With HISS, we obtain for TaMoRuCo4Rh in Amm2 (+3% uniaxial strain along [100], other dimensions held) an average DOS within approximately ±0.2 eV of the Fermi level of 0.366 states/eV per atom. With DFT-PBEsol, we obtain for CeBiTe in P4/nmm (-4.5% isotropic strain within the (100) plane) a lattice constant c of 8.733 Å, a volumetric mass density of 9.343 g/cm³, a mean nearest-neighbour distance of 3.101 Å, a shortest Bi nearest-neighbour distance of 3.121 Å, a longest Bi–neighbour distance in the first coordination sphere of 3.384 Å and a perpendicular strain ε<sub>⊥</sub> along the (100) normal of 4.279 %. As measured, unstrained CeBiTe (P4/nmm) has a = 4.459, c = 9.472 Å (single crystal, 298 K, single-crystal X-ray diffraction). Calculations on Cs6H4ClF in C2/m with r2SCAN+D3(BJ) yield a static dielectric constant ε<sub>0</sub> of 8.6. Calculations on C18H4Cl4N4S4 in P-1 (at 2 GPa) with HSE06+D3 yield a longest Cl–neighbour distance in the first coordination sphere of 1.703 Å and a volume strain ε<sub>V</sub> of -11.63 %. Calculations on Pb<sub>5</sub>ZnSe<sub>6</sub> in C2/m (ε = +3% along [001], all other strain components zero) with evGW0@PBEsol yield a calculated direct gap E<sub>g</sub>,dir of 0.957 eV. With DFT-r2SCAN, we obtain for Ru2Co3Si10 in R-3m a lattice constant a of 3.762 Å, a lattice constant c of 49.30 Å, a volumetric mass density of 5.441 g/cm³, a mean nearest-neighbour distance of 2.326 Å, a shortest Co nearest-neighbour distance of 2.245 Å and a longest Co–neighbour distance in the first coordination sphere of 2.320 Å. With DFT-r2SCAN, we obtain for BaSrIn<sub>4</sub>O<sub>8</sub> in Pm a lattice constant a of 6.351 Å, a cell length b of 4.327 Å, a lattice constant c of 7.964 Å, a volumetric mass density of 6.283 g/cm³, a mean nearest-neighbour distance of 2.227 Å and a ∠(a, c) of the conventional cell of 101.3 degrees. With optB86b-vdW, we obtain for Re<sub>2</sub>Sn<sub>2</sub>S<sub>7</sub>Se in P3m1 a net magnetization of 0.14 μB/atom.